Simulation summary

Formula  Symmetry  Functional  Result  experimental value
Mn$_{13}$Al$_{4}$Sb$_{2}$Si$_{2}$O$_{28}$  C2/m  r²SCAN+U  V/N 11.7 Å³ per atom  volume 11.74 Å³/atom (diffraction)
La(BH$_{4}$)$_{3}$  Fm-3c  r²SCAN shifted to the HSE06 gap  threshold energy for direct absorption of 10 per micrometer 6.15 eV; α at 589 nm (direct transitions only) 0.00 per μm; η$_{max}$ of an ideal 0.5 μm thick solar cell (direct transitions only) 0.0 %  -